Computed values

| formula | space group | system | functional | remark | result | measured |
|---|---|---|---|---|---|---|
| MgZrPbO5 | P-1 | - | PBEsol | without LO-TO splitting | highest-frequency Γ mode without LO–TO splitting 693 cm-1 | - |
| MgAgPtZn | F-43m | - | MACE-MPA-0 (machine-learned potential) | - | enthalpy of formation -0.46 eV atom⁻¹ | - |
| FeGeO3 | Pmma | on the lattice of CuGeO3 | LDA | - | N(E) within ~0.2 eV of EF 0.854 states/eV per atom; DOS spin polarization near EF -84.35 %; maximum local spin moment 3.502 μ_B | - |
| ordered In0.375Ga0.625P0.25As0.75 | R3m | +1.6% isotropic strain within the (0001) plane | optB86b-vdW | - | computed band gap 0.00 eV | - |
| In4Al3P4Bi3 | R3m | - | PBEsol | - | cell volume per atom 27.9 A^3/atom | - |
| AgZn2InSe4 | I-42m | - | PBEsol | - | harmonic mean of the directional hole effective masses 0.127 m0; Hill shear modulus 20.41 GPa; Young's modulus (Voigt–Reuss–Hill average) 54.94 GPa; elastic modulus C11 75.17 GPa; elastic modulus C12 50.40 GPa | - |
| BSi2P | I-42d | under 2 GPa pressure | PBEsol+D3 | without LO-TO splitting | highest-frequency Γ mode without LO–TO splitting 794 cm-1 | - |
| Ba2AuSb | P4/mmm | - | PET-OMat-S (machine-learned potential) | - | elastic modulus C44 13.47 GPa; Poisson's ratio (Hill) 0.295; longitudinal sound velocity vl (polycrystalline) 2.666 km/s; isotropic aggregate VS 1.437 km/s; θD from the mean sound velocity 144.2 K | - |
| Ba2AlNbO6 | Fm-3m | under 3 GPa pressure | r2SCAN | without LO-TO splitting | highest-frequency Γ mode without LO–TO splitting 779 cm-1 | - |
| WS3 | P6/mmm | - | PET-MAD-S 1.6 (machine-learned potential) | - | cell volume per atom 27.1 A^3/atom | - |
| P2Se3 | P21/m | - | PBEsol | - | density ρ 4.594 g/cc; avg. NN distance rNN 2.397 Å; lattice parameter a 6.604 Å; unit-cell parameter b 3.572 Å; c 9.160 Å; lattice angle β of the conventional cell 91.22 ° | - |
| PdNi2Al3 | P4/mmm | - | HSE06 | - | enthalpy of formation -0.82 eV atom⁻¹ | - |
| ZrAgGe2 | P4/nmm | - | PBEsol | - | incompressibility 122 GPa | - |
| ordered Si0.5Ge0.5 | P3m1 | +3% isotropic strain within the (0001) plane | Tersoff (force field) | - | total energy per atom referenced to zero strain 22.74 meV/atom; mean in-plane normal stress in the tension-positive convention 5.444 GPa | - |
| ordered BeMgSe1.5Te0.5 | R3m | uniaxial strain ε = +1% along [1-100] | r2SCAN | - | lowest optical phonon frequency at Γ (imaginary shown as negative) 29.20 cm-1; orientationally averaged electronic relative permittivity εr,∞ 5.229; isotropically averaged refractive index n(λ → ∞) 2.287 | - |
| Ba2BiTaO6 | R-3 | -2% isotropic strain within the (10-10) plane | MN12-L | doubtful: the cells may differ in a second way, such as a distortion that only some of them made, so their differences needn't come from the stated change | computed band gap 2.76 eV | Ba2BiTaO6 (R-3): band gap = 3.2 eV (film, 40 nm, optical absorption) |
| ordered TiPtGe0.5Si0.5 | R3m | - | LDA | without LO-TO splitting | highest-frequency Γ mode without LO–TO splitting 331 cm-1 | - |
| Sc4NSe3 | Cmmm | - | r2SCAN | - | density ρ 4.949 g/cc; avg. NN distance rNN 2.457 Å; lattice parameter a 7.542 Å; unit-cell parameter b 10.55 Å; c 3.632 Å; average distance from the N site to its 6 nearest neighbors 2.333 Å | - |
| θ-Al2O3 | - | +1% isotropic strain within the (001) plane | rigid-ion Morse (force field) | - | cell volume per atom 9.0 A^3/atom | unstrained Al2O3 (C2/m): volume = 9.37 Å³/atom (diffraction) |
| ordered In0.2Al0.8P | R3m | lattice parameters set to InGa4P5 values | rev-vdW-DF2 | - | computed band gap 1.14 eV | - |
| ordered Sn0.5Ge0.5Se0.75Te0.25 | Pm | - | r²SCAN+rVV10 | - | lowest optical phonon frequency at Γ (imaginary shown as negative) 32.08 cm-1 | - |
| CaLaAl2Si2 | P-3m1 | - | r2SCAN | - | enthalpy of formation -0.56 eV atom⁻¹ | - |
| SrCu2O3 | Cmmm | - | BLYP | - | N(E) within ~0.2 eV of EF 0.333 states/eV per atom | - |
| eta-Hf3N2 | R-3m | - | HSE06+D3(BJ) | - | enthalpy of formation -1.66 eV atom⁻¹ | - |